Formula; Symmetry; Case; Functional; Calculated band gap Eg [eV]; measured
CoCr2SnO6; R3; -; HSE06; 3.88; -
sinoite (Si2N2O); -; -3% (010) biaxial strain; HSE06; 7.17; -
Cd3Be3S5Te; P3m1; -; PBEsol+D3; 0.00; -
W4MoC4; I4/m; -; HSE06; 0.00; -
Al2Se2Te; I41md; under 4 GPa; OFR2; 2.33; -
CdZn2STeSe; C2; -; HSE06; 1.84; -
MnCo2Sn; Fm-3m; +1.5% biaxial strain in the (001) plane; HSE06; 0.00; -
Ba2IrO4; I4/mmm; -1% biaxial strain in the (110) plane; r²SCAN; 0.00; Ba2IrO4 (I4/mmm): band gap = 0.11 eV (film, 295 K, optical absorption edge)
LiHg2AlSe4; I-4; +3% biaxial (110) strain at constant perpendicular cell length; HSE06; 1.57; -
Mn3Pt; Pm-3m; +3% biaxial (110) strain at constant perpendicular cell length; HSE06; 0.00; unstrained Mn3Pt (cubic L1_2, Pm-3m): band gap = 0 eV (metallic, no gap)
Zn2InN; P63/mmc; -; HSE06; 0.00; -
La2Pd2Sn; Immm; -; HISS+SOC; 0.00; -
ZrSe2I2; C2/m; +2% (001) biaxial strain; evGW@r2SCAN; 2.62; -
In3Al2N2P3; R3m; +2.4% [1-100] uniaxial strain, lateral dimensions fixed; HSE06; 0.00; -
Ba3CdSn2O8; Pm; -; r²SCAN; 2.43; -
Cs3OI; Pm-3m; -; HSE06; 1.59; -
β-BeO; -; +4.5% biaxial (110) strain at constant perpendicular cell length; HSE06; 8.16; unstrained BeO (P63mc): band gap = 10.6 eV
InAlB2P4; Pm; -; HSE06; 0.80; -
Zn2GeSiN4; Pm; -; HSE06; 1.98; -
M'-YTaO4; P2/c; +2% biaxial strain in the (100) plane; CAM-B3LYP; 8.91; YTaO4 (P2/c): optical gap = 5.1 eV (at an unstated temperature, from absorption and luminescence, on a powder)
BiTeF; P3m1; +1.6% uniaxial strain parallel to [11-20]; HSE06+D3; 1.63; -
MgGeP2; I-42d; -; HISS; 2.38; MgGeP2 (sphalerite, F-43m): band gap = 2.0 eV
Ag2CdSiSe3Te; Cm; -1.5% (100) biaxial strain; DD-PBE0; 1.06; -
PtB; I41/amd; using the NiB cell parameters; HSE06; 0.00; -
blue gold (AuIn2); -; +0.8% uniaxial strain parallel to [111]; HISS; 0.00; unstrained AuIn2 (Fm-3m): band gap = 0 eV (a metal, no gap)
GaGeO3; P-31m; on the lattice of GaSiO3; MS2; 3.98; -
ZnAsSe2S; P-1; -; DD-RSH-CAM; 2.10; -
rutile-type SiO2; -; -; rSCAN; 6.48; optical gap = 8.75 eV (single crystal, 290 K, optical absorption threshold)
InAl3AsSb3; R3m; -; HSE06; 0.44; -
CdZnTe2; R3m; strained +4.5% in shear between [1-100] and [0001]; DD-r2SCANH; 1.72; -
Pt2InZn; Pmmm; -; HSEsol+SOC; 0.00; -
TlNbOBr4; C2; strained +3.6% in shear between [010] and [100]; HSE06; 1.78; -